First-principles data

We ran PBE on YCo2Si (space group R-3m) and found that its cell volume per atom is 16.1 Å3/atom. In experiments on NaScO2 (R-3m), the volume is 11.77 Å³/atom (diffraction). When NaScO2 (space group P63/mmc) is calculated with r2SCAN, the cell volume per atom is 11.5 Å3/atom. We ran r2SCAN on MgPd2Zn (space group P4/mmm) and found that its cell volume per atom is 14.8 Å3/atom. When KTiO(BO3) (space group P3) is calculated with r2SCAN, the cell volume per atom is 13.0 Å3/atom. We ran r2SCAN on CaCuO2 (space group P4/mmm) and found that its cell volume per atom is 11.6 Å3/atom. We ran PBE on YSc4Rh (space group Cmcm) and found that its cell volume per atom is 23.6 Å3/atom. We ran r2SCAN on BaPtSbF (space group P4/nmm) and found that its cell volume per atom is 23.5 Å3/atom. We ran r2SCAN on PaPd2Ga (space group Pnma) and found that its cell volume per atom is 18.5 Å3/atom.